Computed values

MgSnSeTe (P4/mmm), +1.5% uniaxial strain along [110]
functional: DFT-LDA
cell volume per atom: 26 Å3/atom

GdY3V4O16 (C222)
functional: PBE+U
cell volume per atom: 14 Å3/atom

InGa<sub>4</sub>As<sub>2</sub>Sb<sub>3</sub> (R3m, No. 160)
functional: DFT (PBEsol)
cell volume per atom: 27 Å3/atom

PdPt<sub>3</sub>GeSi<sub>3</sub> (Pm, No. 6)
functional: SevenNet-l3i5 (machine-learned potential)
cell volume per atom: 16 Å3/atom

HfTi<sub>3</sub>Si<sub>4</sub> (Pmn2<sub>1</sub>, No. 31)
functional: PET-MAD-S 1.6 (machine-learned potential)
cell volume per atom: 15 Å3/atom

Ti2NbN3 (I4/mmm)
functional: PET-OMat-S (machine-learned potential)
cell volume per atom: 10 Å3/atom

Zn<sub>6</sub>SeS<sub>2</sub>Te<sub>3</sub> (P31m, No. 157)
functional: Stillinger-Weber (force field)
cell volume per atom: 25 Å3/atom

In<sub>3</sub>As<sub>2</sub>Sb (P1, No. 1)
functional: PET-OMat-S+D3(BJ) (machine-learned potential)
cell volume per atom: 31 Å3/atom

ScF3 (P-3m1), at 12 GPa
functional: PET-MAD-S 1.6 (machine-learned potential)
cell volume per atom: 11 Å3/atom
expt.: ScF3 (Pm-3m) at ambient pressure: volume = 16.15 Å³/atom (300 K, diffraction)

MoSSe (P-6m2), at 1 GPa
functional: optB88-vdW
cell volume per atom: 19 Å3/atom

Ga4Al2P3As3 (P3m1), -0.5% uniaxial strain along [11-20]
functional: PET-OMat-S+D3(BJ) (machine-learned potential)
cell volume per atom: 21 Å3/atom

CoFe (P-6m2), +1% uniaxial strain along [0001]
functional: DFT (PBEsol)
remark: doubtful
cell volume per atom: 10 Å3/atom
expt.: unstrained CoFe (Pm-3m): volume = 11.66 Å³/atom (diffraction)

Zr<sub>4</sub>TaC<sub>5</sub> (I4/mmm, No. 139), -0.8% [100] uniaxial strain
functional: DFT (PBEsol)
cell volume per atom: 12 Å3/atom

CdI2-type HfSe<sub>2</sub>, biaxially strained by +1% in the (0001) plane
functional: DFT-LDA
cell volume per atom: 24 Å3/atom

SiCO<sub>4</sub> (Cmmm, No. 65), at a pressure of 8 GPa
functional: PBE+D3(BJ)
cell volume per atom: 7 Å3/atom

RhNiCu (I4mm, No. 107), biaxially strained by -1% in the (001) plane
functional: DFT (PBE)
cell volume per atom: 12 Å3/atom